Computed values

vdW-DF-cx predicts that a neutral vacant silicon site in BaAu2GaSi (P4/nmm) (30-atom cell) has a DOS near EF (about ±0.4 eV) of 0.439 states/eV per atom. BEEF-vdW gives Zr8N7 (C2/m) a DOS near EF (about ±0.4 eV) of 0.340 states/eV per atom. HSE gives a (110)-oriented film of K2NiO2 (about 11 Å thick) a calculated band-gap energy of 3.71 eV. SevenNet-l3i5 (machine-learned potential) predicts that neutral cobalt on the scandium site in Sc2Co6B (Fm-3m) (36-atom cell, from the pure elements) has a formation energy of 1.50 eV. PET-MAD-S 1.6 (machine-learned potential) gives magnesium selenide (I-43m) a Voigt–Reuss–Hill shear modulus of 7.46 GPa, an E_Hill of 20.88 GPa, a single-crystal elastic constant C11 of 36.91 GPa, a single-crystal elastic constant C12 of 33.47 GPa, a single-crystal elastic constant C44 of 17.47 GPa and a Poisson's ratio (Voigt–Reuss–Hill average) of 0.399. Experiment gives undoped AlSb (sphalerite, F-43m) a band gap of 1.58 eV (300 K, indirect). SCAN0 predicts that a molybdenum-for-aluminum substitution in aluminum antimonide (F-43m) (1 in 16) (remark: doubtful) has a calculated largest energy gap near the Fermi level of 1.679 eV and a calculated energy of the lowest unoccupied state relative to the highest occupied state of 1.679 eV. r²SCAN gives the (001) surface of Ti5Ru6As (Immm) (12.9 Å film) an electron work function of 4.64 eV. r²SCAN predicts that an arsenic-for-selenium substitution (next to 1 Ag) in CaLaAgSe3 (P21/m) (1 in 12) has a length of lattice vector a of 8.593 Å, a unit cell dimension b of 4.171 Å, a cell parameter along the c axis of 9.308 Å, an average nearest-neighbor distance at the doped site of 2.578 Å and a volume change per atom of 0.604 %. r2SCANh predicts that BaV3O8 (P21/m) (remark: doubtful) has a calculated largest energy gap near the Fermi level of 2.167 eV. r2SCAN+rVV10 gives In substituting for Au (next to 6 Sb) in Au4GeSb3 (Pm-3m) (1 in 16) a DOS near EF (about ±0.4 eV) of 0.403 states/eV per atom. HLE16 gives an arsenic-for-tellurium substitution in ordered CdS0.625Se0.125Te0.25 (Pmm2) (1 in 4) (remark: doubtful) a total magnetic moment per cell of 0.998 μB and a largest on-site spin moment of 0.334 μB. HSEsol gives a scandium-for-yttrium substitution in Y2IrAl3 (P63/mmc) (1 in 12) a DOS near EF (about ±0.4 eV) of 0.293 states/eV per atom. PBEsol+U gives a nickel-for-gallium substitution in Ga2SiO5 (Cmcm) (25% Ni) a total magnetic moment per cell of 1 μB and a largest on-site spin moment of 1.139 μB. HSEsol gives the (100) facet of MnNi4Ge (C2/m) (7.5 Å film) a net spin moment of 1.08 Bohr magnetons per atom. r²SCAN gives Ce substituting for Nb in beta-Nb2C (P-31m) (1 in 18) a DOS near EF (about ±0.4 eV) of 0.573 states/eV per atom. HISS predicts that MgBe2Te3 (Cc) has a calculated band-gap energy of 3.01 eV. r²SCAN predicts that a neutral Ta vacancy (next to 8 Ta) in Ta3W (P4/mmm) (32-atom cell) has a DOS near EF (about ±0.4 eV) of 0.990 states/eV per atom. r2SCAN+SOC gives the (010) facet of Mn2Rh3Si (Cmmm) (6.3 Å film) (remark: doubtful: it includes the strain energy of another functional's geometry) a γ_surf of 1.89 J/m². Measurements on Ba3Lu4O9 (R3) find a volume of 16.24 Å³/atom (diffraction). GGA-PBEsol predicts that Ba3Lu4O9 (R3) has an atomic volume of 15.9 A^3/atom. vdW-DF2 predicts that La2PdO2 (I4/mmm) (remark: doubtful: it includes the strain energy of another functional's geometry) has a formation energy from the elements of -2.84 eV per atom. GGA-PBEsol predicts that Na substituting for Ca in titanite-type CaGe2O5 (C2/c) (1 in 4) has a total magnetic moment per cell of 1 μB and a largest on-site spin moment of 0.228 μB. r²SCAN predicts that a neutral Ni vacancy (next to 12 Ni) in PdNi7 (Fm-3m) (32-atom cell) has a mean outward displacement of first-shell atoms from the defect site of -0.013 Å and a largest displacement of a host atom of 0.013 Å. PET-OMAD-S (machine-learned potential) gives a germanium-for-carbon substitution (site 1 of 6) in Nb2WSi3C6 (P3m1) (1 in 24) a substitution energy E_sub of 2.95 eV. BLYP gives a neutral vacant platinum site (site 1 of 2) in ordered BaPt3Sn0.5Ge0.5 (C2/m) (30-atom cell) a DOS near EF (about ±0.4 eV) of 0.371 states/eV per atom.